Computed values

- rhombohedral InCrO$_{3}$ (indium chromium oxide) [R$\bar{3}$, no. 148], In$_{\mathrm{Cr}}^{×}$ center, 40-atom supercell: DD-r²SCANH calculated largest spacing between adjacent energy levels near the Fermi level 3.646 eV, calculated energy gap between occupied and unoccupied states 3.646 eV, total spin magnetic moment of the cell 21 μB, largest local magnetic moment (spin contribution) 2.899 μB
- rhombohedral K$_{3}$TaSeTe$_{3}$ [R3m, no. 160], Bi$_{\mathrm{Te}}$ center, 1 of 12 replaced: PBEsol (remark: doubtful: the moment doesn't fit the electron count, so bands are partly filled on this k-mesh) calculated largest spacing between adjacent energy levels near the Fermi level 0.865 eV, calculated energy gap between occupied and unoccupied states 0.000 eV
- rhombohedral bismuth telluride [R$\bar{3}$m, no. 166], As$_{\mathrm{Te}}$ center (3-fold site), 1 of 21 replaced: HSE06+D3(BJ) calculated largest spacing between adjacent energy levels near the Fermi level 0.573 eV, calculated energy gap between occupied and unoccupied states 0.000 eV; vs lab value: undoped Bi2Te3 (tellurobismuthite, R-3m): band gap = 0.15 eV
- tetragonal Cu$_{4}$TiTe$_{4}$ (copper titanium telluride) [I$\bar{4}$2m, no. 121]: M06-SX calculated largest spacing between adjacent energy levels near the Fermi level 1.754 eV, calculated energy gap between occupied and unoccupied states 1.754 eV
- Mg2MoInO6 [R3], Ca substituting for Mg (site 1 of 2), 1 in 8: HSE06 calculated largest spacing between adjacent energy levels near the Fermi level 1.927 eV, calculated energy gap between occupied and unoccupied states 1.383 eV, total spin magnetic moment of the cell 4 μB, largest local magnetic moment (spin contribution) 0.846 μB
- monoclinic HfMnO$_{4}$ (hafnium manganese oxide) [P2/c, no. 13], F$_{\mathrm{O}}$ center (next to 2 Hf and 1 Mn), 1 of 16 replaced: HSE06 (remark: not the ground state) calculated largest spacing between adjacent energy levels near the Fermi level 2.626 eV, calculated energy gap between occupied and unoccupied states 2.626 eV, total spin magnetic moment of the cell 13 μB, largest local magnetic moment (spin contribution) 3.433 μB
- RbPb2Br5 [I4/mcm]: N12 calculated largest spacing between adjacent energy levels near the Fermi level 3.071 eV, calculated energy gap between occupied and unoccupied states 3.071 eV; vs lab value: optical gap = 3.51 eV (tetragonal layered, powder, optical absorption spectroscopy)
- tetragonal MgAg$_{2}$SnSe$_{4}$ (magnesium silver tin selenide) [I$\bar{4}$2m, no. 121], Bi$_{\mathrm{Sn}}$ center, 1 of 4 replaced: HSE06 calculated largest spacing between adjacent energy levels near the Fermi level 0.516 eV, calculated energy gap between occupied and unoccupied states 0.000 eV